Calculated properties

copper gallium telluride in Pna21, no. 33
functional: hybrid DFT (HSE06)
calculated smallest direct gap: 1.46 eV
experiment: CuGaTe2 (I-42d): band gap = 1.24 eV (at about 300 K)

TlMg2TaO6 in R3, no. 146
functional: DFT (r2SCAN)
highest hole effective mass in any crystal direction: 13.44 mₑ
energy separation between the highest and second-highest valence bands at the VBM k-point: 0.08 eV
minimum energy separation to the next conduction band for states near the CBM: 3.11 eV
smallest energy separation to the next band among states near the valence band maximum: 0.00 eV
energy of the lowest opposite-spin conduction state above the conduction band minimum: 0.00 eV
energy separation between the VBM and the opposite-spin valence band edge: 0.00 eV

Cd5Te4Cl2 in P42/nmc, no. 137
functional: G0W0 with spin-orbit coupling
calculated E_gap: 1.9 eV

barium squarate in C2/m, no. 12
functional: DD-r2SCANH with spin-orbit coupling
smallest vertical gap relative to the band gap E_g, both from DD-r2SCANH: 0.00 eV

KIn2Sn2 in I4/mmm, no. 139
functional: DFT (r2SCAN)
mean atomic volume: 31 A^3/atom

KHCl2 in I4/mcm, no. 140
functional: hybrid DFT (HSE06)
calculated E_gap: 7.0 eV

Pd2TeI2 in I41/amd
functional: an independent-particle absorption spectrum (r2SCAN+rVV10, shifted to HSE06's gap)
remark: by direct transitions alone, 0.24 eV above the indirect gap
E(α = 1 μm⁻¹): 1.35 eV

HgCrF8 in R-3
functional: mBJ
calculated Tran–Blaha modified Becke–Johnson (TB-mBJ) electronic band gap: 0.22 eV